Computed values

crystal & space group & case & method & remark & highest Γ-point phonon frequency [cm^-1] & experiment \\
\hline
wurtzite indium(III) antimonide & P6$_3$mc & +1.2% biaxial strain parallel to (11$\bar{2}$0) & GGA-PBE & without LO-TO splitting & 165 & unstrained InSb (zincblende, F-43m): highest zone-centre phonon 179.6 cm⁻¹ (300 K, polarized micro-Raman) \\
SnZrSr$_2$O$_6$ & Amm2 & - & MACE-MPA-0 (machine-learned potential) & without LO-TO splitting & 735 & - \\